PdNiSr₂ in P6₃/mmc, no. 194 was studied in r²SCAN+rVV10, where its electronic density of states near the Fermi level (within about 0.2 eV) equals 0.565 states/eV per atom, its spin polarization near the Fermi level equals -2.12 % and its maximum atom-resolved spin moment equals 0.321 μ_B. W₂TaSe₄Te₂ in P3m1, no. 156 was studied in r²SCAN, where its electronic density of states near the Fermi level (within about 0.2 eV) equals 0.521 states/eV per atom. In₂Cu₂Ca₂Ba in R3̄m, no. 166 was studied in GGA-PBEsol, where its electronic density of states near the Fermi level (within about 0.2 eV) equals 0.821 states/eV per atom. Within r²SCAN+SOC, Sr2FeZnO6 in Fm-3m is found to have an electronic density of states near the Fermi level (within about 0.2 eV) of 0.418 states/eV per atom, a maximum atom-resolved spin moment of 2.494 μ_B and a largest absolute orbital contribution to an atom's magnetic moment of 0.003 μ_B. Within TPSS, AgCo₄Ir in P3m1, no. 156 is found to have an electronic density of states near the Fermi level (within about 0.2 eV) of 0.792 states/eV per atom, a spin polarization near the Fermi level of -31.80 % and a maximum atom-resolved spin moment of 1.751 μ_B. Ga₄N₂PAs in Cm, no. 8 ([010], [100] shear strain component = +3.38%) was studied in HSE06, where its electronic density of states near the Fermi level (within about 0.2 eV) equals 0.054 states/eV per atom. Within PBEsol+SOC, PdPtFe₆ in Fm3̄m, no. 225 is found to have an electronic density of states near the Fermi level (within about 0.2 eV) of 1.074 states/eV per atom, a maximum atom-resolved spin moment of 2.610 μ_B and a largest absolute orbital contribution to an atom's magnetic moment of 0.072 μ_B. Within GGA-PBEsol, Au3In in Pmmn (+0.75% shear strain between [010] and [100]) is found to have an electronic density of states near the Fermi level (within about 0.2 eV) of 0.304 states/eV per atom, an E_strain of 0.134 meV/atom and a shear stress σ_s of 0.277 GPa. AlZnY in Imm2, no. 44 (in the YZnGa lattice) was studied in r²SCAN, where its electronic density of states near the Fermi level (within about 0.2 eV) equals 0.571 states/eV per atom. Within LDA, FeLaSi in P4/nmm, no. 129 (-3% (100) biaxial strain) is found to have an electronic density of states near the Fermi level (within about 0.2 eV) of 0.877 states/eV per atom. AlRu₅Ti₄ in P4/mmm, no. 123 was studied in TM, where its electronic density of states near the Fermi level (within about 0.2 eV) equals 0.265 states/eV per atom. Within GGA-PBEsol, Co3CuAl2 in P3m1 (at 1.5 GPa) is found to have an electronic density of states near the Fermi level (within about 0.2 eV) of 0.960 states/eV per atom, a spin polarization near the Fermi level of -49.50 % and a maximum atom-resolved spin moment of 1.354 μ_B. tetragonal Heusler CoRh₂Sb was studied in PBEsol+SOC, where its electronic density of states near the Fermi level (within about 0.2 eV) equals 0.574 states/eV per atom, its maximum atom-resolved spin moment equals 1.571 μ_B and its largest absolute orbital contribution to an atom's magnetic moment equals 0.135 μ_B. Measurements on it find an ordered moment of 1.95 μB (single crystal, for Co, 25 K, XMCD sum rules). Sc6Sn2As in P-62m was studied in HSE06, where its electronic density of states near the Fermi level (within about 0.2 eV) equals 0.646 states/eV per atom. Within mBEEF, Au₃Ta in I4/mmm, no. 139 is found to have an electronic density of states near the Fermi level (within about 0.2 eV) of 0.339 states/eV per atom and an average electron speed at the Fermi level of 5.795 10⁵ m/s. Within GGA-PBEsol, NiNb₇ in Im3̄m, no. 229 is found to have an electronic density of states near the Fermi level (within about 0.2 eV) of 0.947 states/eV per atom, a VRH shear modulus G of 63.52 GPa, a Hill-averaged Young's modulus of 171.1 GPa, an elastic modulus C11 of 297.4 GPa, an elastic modulus C12 of 131.3 GPa and an elastic modulus C44 of 53.05 GPa.